First-principles data

At the MGGAC level, WOF₃ [Cmcm] shows a density of states within about 0.2 eV of the Fermi energy of 0.721 states/eV per atom.

According to LDA, RbYIn₂Br₆ [R3] (remark: doubtful: it includes the strain energy of another functional's geometry) has a ΔE_f of -1.59 eV atom⁻¹.

At the LDA+SOC level, Ca3Mg2Cu2As4 [P-3m1] (on the lattice of Sr3Mg2Cu2As4) (remark: without LO-TO splitting) shows a top zone-centre optical mode of 284 cm⁻¹.

At the PBEsol level, ZrZn [Pnma] shows a density of states within about 0.2 eV of the Fermi energy of 0.633 states/eV per atom.

At the r²SCAN level, InBF₄ [I4̄2m] shows a volume of 17.2 Å3/atom. In experiments on InBF4 (Pnma), the volume is 16.09 Å³/atom (diffraction).

According to r²SCAN, PbHfO₃ [Ima2] has a calculated band gap of 2.27 eV. In experiments on PbHfO3 (perovskite, Pbam), the band gap is 3.4 eV (optical measurement).

At the LDA level, CsK₃H₄ [I4/mmm] shows a lowest ω_opt(Γ) (< 0 if imaginary) of -55.74 cm⁻¹.

At the LDA level, MgCa₂S₃ [Immm] shows a direction-averaged hole mass m_h (harmonic mean) of 0.476 m_0.

At the r²SCAN level, SrSnO₃ [Cmcm] (uniaxial strain ε = -0.8% along [100]) shows an ε(0) of 11.6. As measured, unstrained SrSnO3 (Pnma) has a static permittivity of 12 (ceramic).

At the optB88-vdW level, Sc₂N [R3̄m] shows a density of states within about 0.2 eV of the Fermi energy of 0.691 states/eV per atom, an average electron speed at the Fermi level of 2.924 10⁵ m/s, a free-carrier plasma energy averaged over all directions of 3.501 eV, a ħω_p,ab of 4.054 eV, a c-axis Drude plasma frequency of 1.977 eV and a directionally averaged resistivity–mean free path product of 13.17 10⁻¹⁶ Ω m².

According to PBEsol, InGaBP3 [P3m1] has a Voigt–Reuss–Hill shear modulus of 45.74 GPa, a Young's modulus E in the Hill approximation of 116.9 GPa, an elastic tensor component C11 of 135.2 GPa, an elastic tensor component C12 of 58.72 GPa and an elastic tensor component C13 of 48.61 GPa.

According to rev-vdW-DF2, CdHgSTe [R3m] has a calculated band gap of 0.00 eV.

According to PBEsol, YSc₂Cu₃O₆ [C2/m] (remark: doubtful: it relaxed to a cell whose proportions differ from the given one's by over 8%) has a volume of 13.3 Å3/atom.

According to vdW-DF3-opt2, CdHgSeS [Cc] has an E_mix (ref. CdHgSe₂ and CdHgS₂, both I4̄2d) of 2.450 meV/atom.

According to r²SCAN, TiAgB [Cmcm] (+2.4% biaxial strain in the (100) plane) has a lattice parameter along the a axis of 3.261 angstrom, a unit cell dimension b of 15.13 angstrom, a c of 3.133 angstrom, a theoretical density of 7.155 g/cm3, a mean NN distance of 2.205 angstrom and a d_min(B–first shell) of 1.789 angstrom.

At the PET-OMat-S (machine-learned potential) level, InAsS [P2₁/m] (remark: without LO-TO splitting) shows a top zone-centre optical mode of 261 cm⁻¹.

At the HSEsol level, V₂WMo [Fm3̄m] (remark: without LO-TO splitting) shows a top zone-centre optical mode of 308 cm⁻¹.

According to r²SCAN, MgGa₂Se₄ [Fd3̄m] (remark: doubtful) has a direction-averaged hole mass m_h (harmonic mean) of 0.664 m_0.

According to BEEF-vdW, Ga₃AlPBi₃ [Pmm2] has a volume of 30.4 Å3/atom.

According to r²SCAN, MoNi3Zn2 [P4/mmm] has a density of states within about 0.2 eV of the Fermi energy of 0.583 states/eV per atom, a free-carrier plasma energy averaged over all directions of 5.253 eV, a ħω_p,ab of 5.409 eV, a c-axis Drude plasma frequency of 4.926 eV, a directionally averaged resistivity–mean free path product of 10.01 10⁻¹⁶ Ω m² and a (ρλ)_ab of 9.368 10⁻¹⁶ Ω m².

At the DD-RSH-CAM level, LuTaSe₄ [P2/c] shows a calculated minimum direct band gap of 1.202 eV.

According to WC, Li₆NO₅I [F4̄3m] has a calculated band gap of 4.09 eV.

At the PET-OMAD-S (machine-learned potential) level, TiMo2AlN4 [P3m1] shows an elastic tensor component C44 of 52.31 GPa, a Poisson's ratio (Voigt–Reuss–Hill average) of 0.379, a polycrystalline longitudinal sound velocity of 7.182 km/s, a polycrystalline transverse sound velocity of 3.167 km/s and a Θ_D (elastic) of 472.1 K.

According to SCAN, NaCl-type GaTe has a volume of 24.7 Å3/atom. As measured, GaTe (C2/m) has a volume of 29.94 Å³/atom (diffraction).